rSCAN predicts that wurtzite GaN (space group P63mc) (-0.5% biaxial strain in the (0001) plane) has a calculated minimum direct band gap of 2.351 eV. Experimentally, unstrained GaN (hexagonal, P63mc) has a band gap of 3.4 eV. GGA-PBE predicts that InNO3 (space group R3m) has a mean atomic volume of 18 Å³/atom. PET-OMAD-S (machine-learned potential) gives Ga2NP (space group R3m) (remark: without LO-TO splitting) a maximum zone-center phonon frequency (no LO-TO splitting) of 561 cm^-1. GGA-PBE gives HfZrN (space group Cmmm) (-1.2% biaxial strain in the (100) plane) a mean atomic volume of 16 Å³/atom. GGA-PBE predicts that Cr6Ni16Ge7 (space group I-42m) has a net magnetic moment μ of 0.0 μB per atom. GGA-PBEsol predicts that 4H-germanium (space group P6_3/mmc) (+1.5% biaxial strain in the (0001) plane) has a mean atomic volume of 23 Å³/atom. Experiment gives unstrained Ge (Fd-3m) a volume of 22.63 Å³/atom (diffraction). GGA-PBE gives Cu3Mg2CdSb4 (space group P-42m) (at 2 GPa) a near-Fermi-level density of states (DOS, window half-width ≈ 0.2 eV) of 0.369 states/eV per atom. GGA-PBE gives benitoite-type BaTiSi3O9 (remark: doubtful) an effective mass of electrons of 3.76 m_0.